Computed values

With PET-OMAD-S (machine-learned potential), we obtain for HfZr2Ti2N5 (R-3m) (+1% uniaxial strain along [0001]) an energy relative to the unstrained cell of 0.845 meV/atom and a uniaxial stress, positive in tension of 2.618 GPa.
Calculations on wurtzite ZnO (P63mc) with PW91 (remark: without LO-TO splitting) yield a highest zone-center phonon of 539 cm-1. Experimentally, it has a highest zone-centre phonon of 552 cm⁻¹ (the silent B1 mode, at 10 K, by inelastic neutron scattering, on a single crystal).
With PBE+D3, we obtain for Al4B4Sb5As3 (P3m1) (remark: doubtful: it includes the strain energy of another functional's geometry) a formation energy of 0.16 eV/atom.
Calculations on MoIr (P-3m1) (at the lattice parameters of RuIr) with GGA-PBE yield a density of states within about 0.2 eV of the Fermi level of 0.815 states/eV per atom and a mean Fermi velocity of 4.824 10⁵ m/s.
With PBE+D3(BJ), we obtain for Al2SeS (P-6m2) a hole mass (harmonic mean over directions) of 0.512 m_e.
With PBE+D3(BJ), we obtain for NbSnS2Se2 (Cm) a density of states within about 0.2 eV of the Fermi level of 0.396 states/eV per atom.
Calculations on RbPbBr2I (P4/mmm) with HSE06 hybrid DFT yield a computed smallest direct gap of 2.028 eV.
Calculations on CaZn2P2 (P-3m1) ((11-20)-plane biaxial strain: -0.75%) with PBE+D3 yield a hole mass (harmonic mean over directions) of 0.228 m_e, an energy relative to the unstrained cell of 0.962 meV/atom and a mean in-plane stress, positive in tension of -1.159 GPa.
Calculations on Sn4SSe3 (Pm) with HSE06 hybrid DFT (remark: doubtful: the step to a band edge, which was taken from another method's bands, may not hold here) yield a computed band gap of 0.00 eV. Experimentally, Sn4SSe3 (alloy, Pnma) has a band gap of 0.94 eV (300 K).
With SCAN, we obtain for Pb2SbI (P3m1) a formation energy of -0.28 eV/atom.
Calculations on TiZr2O6 (I4/mmm) with SCAN yield a computed smallest direct gap of 1.980 eV.
Calculations on PZT 50/50 (Pb2ZrTiO6) (P4mm) with r2SCAN meta-GGA yield a volume of 13.8 Å³/atom.
With r2SCAN+D4, we obtain for Sb2SSeTe (R3m) a volume of 28.1 Å³/atom.
Calculations on BaMgFeH6 (F-43m) with GGA-PBEsol yield a formation energy of -0.32 eV/atom.
Calculations on Sc2H3P3O9 (P63/m) ((0001)-plane biaxial strain: -0.75%) with GGA-PBE yield a volume of 14.3 Å³/atom. Experiment gives unstrained Sc2H3P3O9 (P63/m) a volume of 13.52 Å³/atom (293 K, diffraction).
With SevenNet-0 (machine-learned potential), we obtain for NiAs-type VS (P63/mmc) a formation energy of -0.87 eV/atom. Measurements on it find a formation enthalpy of -188 kJ/mol (B8, 298 K).